{"compound": "Sn4S2TeSe", "space_group": "Pm", "system": "(001) plane strained biaxially by +1.2%", "method": "rVV10", "hole mass (harmonic mean over directions) [m_e]": 1.224, "energy relative to the unstrained cell [meV/atom]": 1.647, "mean in-plane stress, positive in tension [GPa]": 0.725}
{"compound": "SrPbAsI", "space_group": "Pmm2", "method": "PBE+D3+SOC", "calculated band gap [eV]": 0.21}
{"compound": "In2GaAlN4", "space_group": "Pc", "system": "(001) plane strained biaxially by +1.6%", "method": "GFN1-xTB (tight binding)", "volume [Å³ per atom]": 15.0}
{"compound": "CrFeBr6", "system": "sheet, -1.6% biaxial strain in its plane", "method": "PBEsol", "remark": "not the ground state", "ionization energy [eV]": 6.23}
{"compound": "hcp copper", "space_group": "P63/mmc", "method": "GFN1-xTB (tight binding)", "volume [Å³ per atom]": 14.0, "measured": "Cu (Fm-3m): volume = 11.49 Å³/atom (180 K, diffraction)"}
{"compound": "ZrWO5", "space_group": "I4mm", "method": "PBEsol", "volume [Å³ per atom]": 19.5}
{"compound": "Sn3Ge3N8", "space_group": "C2", "system": "uniaxially strained by +1% along [100], zero transverse strain", "method": "RPBE", "calculated smallest direct gap [eV]": 0.696}
{"compound": "PdCrO2", "space_group": "C2/m", "system": "(001) plane strained biaxially by +1%", "method": "PET-OMat-S (machine-learned potential)", "remark": "doubtful", "volume [Å³ per atom]": 12.0}
{"compound": "NiGeS2", "space_group": "P-3m1", "method": "PBEsol", "volume [Å³ per atom]": 15.3}
{"compound": "Zn6S3Se2Te", "space_group": "P3m1", "method": "PET-MAD-S 1.6 (machine-learned potential)", "volume [Å³ per atom]": 22.1}
{"compound": "TlAsSn2N4", "space_group": "I-4", "system": "external pressure of 4 GPa", "method": "PBEsol", "density [g/cm³]": 7.820, "mean distance to the nearest neighbour [Å]": 2.064, "mean distance from the Sn site to its 4 nearest neighbours [Å]": 2.434}
{"compound": "WSSe", "space_group": "P-3m1", "method": "PBE+D3(BJ)", "density [g/cm³]": 8.777, "mean distance to the nearest neighbour [Å]": 2.471, "lattice constant a [Å]": 3.214, "lattice constant c [Å]": 24.95}